DFT results

We ran revTPSS on RuCoNi [#8] ((100) in-plane biaxial strain of +2.4%) and found that its density of states within about 0.2 eV of the Fermi level is 1.320 states/eV per atom, its spin polarisation near the Fermi level is -15.23 %, its largest spin moment on one atom is 1.619 μB, its energy relative to the unstrained cell is 12.56 meV/atom and its mean in-plane stress, positive in tension is 6.865 GPa.
When wurtzite GaP [P63mc] (on the lattice of AlP) is calculated with DFT-PBE, the calculated band gap is 1.25 eV. When GaP (P63mc) is measured, the band gap is 2.19 eV (nanostructure, film, 10 K, photoluminescence excitation).
When Mn<sub>2</sub>SeTe [#115] (lattice parameters set to Zn<sub>2</sub>SeTe values) is calculated with DFT-PBE (remark: doubtful), the density of states within about 0.2 eV of the Fermi level is 0.500 states/eV per atom.
When CdZn<sub>3</sub>O<sub>4</sub> [#1] is calculated with HSE06@PBE, the calculated band gap is 1.95 eV. In the lab, CdZn3O4 (alloy, P63mc) shows a band gap of 2.46 eV (film, near-band-edge luminescence).